DFT results

hexagonal TiS (titanium sulfide) (P$\bar{6}$m2, no. 187); the RPA on formation and cohesion (on PBE's orbitals); formation energy by the RPA: -1.61 eV per atom; cohesive energy by the RPA: 5.18 eV per atom; vs experiment: TiS (NiAs type, P63/mmc): formation enthalpy = -271.96 kJ/mol (298 K)
orthorhombic Y$_3$GaO$_6$ (yttrium gallium oxide) (Cmc2$_1$, no. 36); the RPA on formation and cohesion (on PBEsol's orbitals); formation energy by the RPA: -3.45 eV per atom; cohesive energy by the RPA: 6.36 eV per atom
tetragonal intermetallic NaTlSn$_2$ (I4/mmm, no. 139); the RPA on formation and cohesion (on PBEsol's orbitals) (remark: from white Sn); formation energy by the RPA: -0.11 eV per atom
paolovite (SnPd$_2$); the RPA on formation and cohesion (on PBEsol's orbitals) (remark: from white Sn); formation energy by the RPA: -0.63 eV per atom
tetragonal intermetallic ZrIn$_3$ (I4/mmm, no. 139); the RPA on formation and cohesion (on PBEsol's orbitals) (remark: from hcp Zr and fcc In); formation energy by the RPA: -0.31 eV per atom
rhombohedral CsTlO$_2$ (cesium thallium oxide) (R$\bar{3}$m, no. 166); the RPA on formation and cohesion (on PBEsol's orbitals); formation energy by the RPA: -1.08 eV per atom; cohesive energy by the RPA: 2.98 eV per atom
zinc-blende PdH; the RPA on formation and cohesion (on PBE's orbitals); formation energy by the RPA: -0.03 eV per atom; cohesive energy by the RPA: 2.97 eV per atom; vs experiment: PdH (Fm-3m): cohesive energy = 3.29 eV per atom
L12 ScPt3 (Pm-3m); the RPA on formation and cohesion (on PBEsol's orbitals); formation energy by the RPA: -1.09 eV per atom; vs experiment: formation enthalpy = -380 kJ/mol, or -0.98 eV/atom
β-AlNaO$_2$; the RPA on formation and cohesion (on PBEsol's orbitals); formation energy by the RPA: -2.84 eV per atom; cohesive energy by the RPA: 5.10 eV per atom; vs experiment: formation enthalpy = -273 kcal/mol (298 K)
cubic intermetallic NbTc (Pm$\bar{3}$m, no. 221); the RPA on formation and cohesion (on PBEsol's orbitals); formation energy by the RPA: -0.39 eV per atom
CsCl-type OsTi; the RPA on formation and cohesion (on PBE's orbitals); formation energy by the RPA: -0.71 eV per atom; cohesive energy by the RPA: 7.03 eV per atom
CoSn-type PbRh; the RPA on formation and cohesion (on PBEsol's orbitals); formation energy by the RPA: -0.12 eV per atom; cohesive energy by the RPA: 4.23 eV per atom; vs experiment: formation enthalpy = -33 kJ/mol, or -0.171 eV/atom (high-temperature direct synthesis calorimetry)
orthorhombic Ca$_3$Ga$_2$Ge$_2$ (calcium gallium germanide) (Immm, no. 71); the RPA on formation and cohesion (on PBEsol's orbitals); formation energy by the RPA: -0.61 eV per atom; cohesive energy by the RPA: 3.07 eV per atom
RhSb (P63/mmc); the RPA on formation and cohesion (on PBEsol's orbitals); formation energy by the RPA: -0.51 eV per atom; cohesive energy by the RPA: 4.57 eV per atom
cubic antiperovskite Ca$_3$SbN; the RPA on formation and cohesion (on PBEsol's orbitals); formation energy by the RPA: -1.18 eV per atom; cohesive energy by the RPA: 3.59 eV per atom
rock-salt BiSc; the RPA on formation and cohesion (on PBE's orbitals); formation energy by the RPA: -0.79 eV per atom; cohesive energy by the RPA: 3.88 eV per atom
orthorhombic LiVN$_2$ (lithium vanadium nitride) (Pna2$_1$, no. 33); the RPA on formation and cohesion (on PBEsol's orbitals); formation energy by the RPA: -0.74 eV per atom; cohesive energy by the RPA: 4.77 eV per atom
bcc Mo; the RPA on formation and cohesion (on PBE's orbitals); formation energy by the RPA: -0.01 eV per atom; cohesive energy by the RPA: 6.41 eV per atom; vs experiment: cohesive energy = 6.81 eV per atom (bcc)
half-Heusler ScAuSn (F-43m); the RPA on formation and cohesion (on PBEsol's orbitals) (remark: from white Sn); formation energy by the RPA: -0.83 eV per atom
C14 Al$_2$Zr (P6$_3$/mmc, no. 194); the RPA on formation and cohesion (on PBEsol's orbitals) (remark: from hcp Zr); formation energy by the RPA: -0.56 eV per atom; vs experiment: formation enthalpy = -168.9 kJ/mol (C14 Laves, MgZn2 type (hP12), 298 K, solution calorimetry in liquid Al)
Li2MgSn (F-43m); the RPA on formation and cohesion (on PBEsol's orbitals) (remark: from white Sn); formation energy by the RPA: -0.41 eV per atom
cubic Cs$_2$SiF$_6$ (Fm$\bar{3}$m, no. 225); the RPA on formation and cohesion (on PBEsol's orbitals); formation energy by the RPA: -3.34 eV per atom; cohesive energy by the RPA: 4.37 eV per atom; vs experiment: formation enthalpy = -2801 kJ/mol (298 K)
tetragonal SrN$_2$ (strontium nitride) (I4/mmm, no. 139); the RPA on formation and cohesion (on r2SCAN's orbitals); formation energy by the RPA: -0.44 eV per atom; cohesive energy by the RPA: 4.13 eV per atom
half-Heusler ZnLiN; the RPA on formation and cohesion (on PBEsol's orbitals); formation energy by the RPA: -0.36 eV per atom; cohesive energy by the RPA: 2.81 eV per atom; vs experiment: formation enthalpy = -137 kJ/mol, or -0.475 eV/atom (powder, high-temperature oxide melt drop solution calorimetry)
orthorhombic intermetallic Pd$_2$AgGa (Cmcm, no. 63); the RPA on formation and cohesion (on PBEsol's orbitals); formation energy by the RPA: -0.46 eV per atom; cohesive energy by the RPA: 3.57 eV per atom
orthorhombic intermetallic BaPtIn$_4$ (Cmcm, no. 63); the RPA on formation and cohesion (on PBEsol's orbitals) (remark: from fcc In); formation energy by the RPA: -0.55 eV per atom
cubic intermetallic LiPt$_2$Al (Fm$\bar{3}$m, no. 225); the RPA on formation and cohesion (on PBEsol's orbitals); formation energy by the RPA: -0.94 eV per atom
hexagonal intermetallic YRh$_2$Al$_3$ (P6/mmm, no. 191); the RPA on formation and cohesion (on PBEsol's orbitals); formation energy by the RPA: -0.90 eV per atom; cohesive energy by the RPA: 4.98 eV per atom
tetragonal YNi$_2$Si$_2$ (yttrium nickel silicide) (P4/nmm, no. 129); the RPA on formation and cohesion (on PBEsol's orbitals); formation energy by the RPA: -0.81 eV per atom
tetragonal NaVN$_2$ (sodium vanadium nitride) (I$\bar{4}$2d, no. 122); the RPA on formation and cohesion (on r2SCAN's orbitals); formation energy by the RPA: -0.65 eV per atom
rock-salt LaTe (Fm-3m); the RPA on formation and cohesion (on PBEsol's orbitals); formation energy by the RPA: -1.66 eV per atom; vs experiment: formation enthalpy = -279.2 kJ/mol (298 K, Knudsen effusion mass spectrometry)
V5SiB2 (I4/mcm); the RPA on formation and cohesion (on PBEsol's orbitals); formation energy by the RPA: -0.70 eV per atom; cohesive energy by the RPA: 5.76 eV per atom